Computed values

DFT (LDA) gives tetragonal GeSi5N8 (#82) a calculated widest gap near the Fermi level of 3.619 eV and a calculated gap between filled and empty levels of 3.619 eV.
DFT-PBEsol predicts that Cd6Mg5HgS6Te6 (P31m) has a hole mass (harmonic mean over directions) of 0.282 m_e and an energy of mixing from CdHgSTe and CdMgSTe in the P3m1 structure of 16.26 meV/atom.
MACE-MPA-0 (machine-learned potential) predicts that the (11-20) facet of CuPt-ordered GaAlAs2 (#160) (6.0-Å-thick slab) has a surface energy of 0.62 J/m².
DFT-PBE gives cubic La4AsN3 (#221) a bulk modulus of 94 GPa.
DFT-PBEsol gives rhombohedral CsSnI3 (#166) a volume of 46.1 Å³ per atom. Experimentally, CsSnI3 (Pnma) has a volume of 43.59 Å³/atom (300 K, diffraction).
revPBE+D3(BJ) predicts that the (0001) facet of hexagonal InC (#194) (10.0-Å-thick slab) has a calculated band gap of 0.00 eV.
vdW-DF predicts that the (100) facet of tetragonal In2GaAs3 (#119) (8.4-Å-thick slab) has an electron affinity of 3.88 eV.
DFT-PBE gives CrAl5 (P6322) a density of states within about 0.4 eV of the Fermi level of 0.318 states/eV per atom.
DFT (LDA) predicts that monoclinic Ge4SSe3 (#6) (remark: doubtful: it includes the strain energy of another functional's geometry) has an energy of formation of -0.24 eV per atom.
DFT-r2SCAN gives the (001) facet of monoclinic MgTiO3 (#12) (6.4-Å-thick slab) a surface energy of 0.65 J/m².
PBE+D3(BJ) gives monoclinic ScNbS4 (#10) an energy of formation of -1.38 eV per atom.
DFT-r2SCAN predicts that the (110) surface of zinc-blende InAs (F-43m) (10.9 Å film) has an ionization potential of 5.11 eV. Experimentally, it has an ionisation energy of 5.37 eV (single crystal, (110) face, 1x1 surface).
DFT-PBEsol gives Mg substituting for Ag in rock-salt AgBr (Fm-3m) (1 in 16) a substitution energy of -1.60 eV.
DFT-PBE gives the (010) facet of α′-Ga2S3 (#9) (6.6-Å-thick slab) a mean distance to the nearest neighbour of 2.283 Å, a distance between the film's outermost nuclei of 5.081 Å and a shortest distance between two atoms of 2.213 Å.
r²SCAN+rVV10 predicts that the (100) facet of tetragonal LiFeP (#129) (3.7-Å-thick slab) (remark: doubtful) has a work function of 3.96 eV.
DFT-r2SCAN predicts that Ru2PtAg (P3m1) has a lattice constant a of 2.747 Å and a lattice constant c of 27.29 Å.
DFT (LDA) predicts that arsenic substituting for germanium (next to 4 Ge) in trigonal Ge3C (#164) (1 out of 24) has a density of states within about 0.4 eV of the Fermi level of 0.193 states/eV per atom.
HSE06@PBE predicts that tetragonal Ga2PSb (#115) ((001) biaxial strain, ε∥ = +1%) has a calculated widest gap near the Fermi level of 0.754 eV and a calculated gap between filled and empty levels of 0.754 eV.
DFT-PBEsol predicts that nitrogen substituting for oxygen (next to 1 Si) in orthorhombic SnSiO4 (#65) (+0.8% biaxial strain in the (001) plane ({001} in the parent tetragonal cell), 1/16 doping) has a lattice constant a of 6.329 Å, a lattice constant b of 6.487 Å, a lattice constant c of 2.953 Å, a mean distance from the doped site to its nearest neighbour of 1.791 Å and a change in volume per atom of 0.442 %.
DFT-PBEsol gives orthorhombic MgCdZn2Ge2O8 (#44) an energy of mixing from CdZnGeO4 and MgZnGeO4 in the Imma structure of 9.857 meV/atom.
DFT (LDA) predicts that the (11-20) facet of rhombohedral Al2AsBi (#160) (4.2-Å-thick slab) has a mean distance to the nearest neighbour of 2.471 Å, a distance between the film's outermost nuclei of 3.087 Å and a shortest distance between two atoms of 2.390 Å.
DFT-PBEsol gives orthorhombic TiNbAl4 (#38) (remark: doubtful: it includes the strain energy of another functional's geometry) an energy of formation of -0.34 eV per atom.
DFT-PBE predicts that antimony substituting for tin in rhombohedral MoSn3S8 (#166) (1 out of 6) has a density of states within about 0.4 eV of the Fermi level of 0.422 states/eV per atom.
DFT-PBEsol predicts that carbon substituting for nitrogen (next to 3 Mo and 3 W) in trigonal WMo3N4 (#164) (1 out of 16) has a lattice constant a of 2.837 Å, a lattice constant c of 11.36 Å, a mean distance from the doped site to its 6 nearest neighbours of 2.161 Å and a change in volume per atom of 0.210 %.
r²SCAN+D3(BJ) predicts that a nanosheet of rhombohedral GaGeTe (#166) (thickness 1 layer) has a calculated band gap of 1.18 eV.
DFT-r2SCAN predicts that NiSbS (P213) has a density of states within about 0.4 eV of the Fermi level of 0.453 states/eV per atom.
DFT-PBEsol predicts that the (001) surface of HgSb4 (P21/c) (9.5 Å film) (remark: doubtful: it includes the strain energy of another functional's geometry) has a surface energy of 0.43 J/m².
HSE06@PBE predicts that a (001)-oriented film of MgTe (roughly 12 angstroms thick) has a calculated smallest direct gap of 1.717 eV.
MS2 gives P substituting for Si (next to 1 Ge and 3 Si) in GeSi3 (P3m1) (1 in 27) (remark: doubtful: it includes the strain energy of another functional's geometry) a substitution energy of 0.41 eV.
DFT-PBE predicts that the (100) facet of tetragonal Cu2ZnPbS4 (#82) (13.9-Å-thick slab) has a density of states within about 0.2 eV of the Fermi level of 0.684 states/eV per atom.
PET-OMat-S (machine-learned potential) predicts that neutral interstitial nitrogen in cubic Cs2CuF6 (#225) (36-atom supercell, elemental reference states) has a defect formation energy of 0.53 eV.
DFT-r2SCAN gives the (001) surface of YbSi (Cmcm) (9.6 Å film) a work function of 3.53 eV.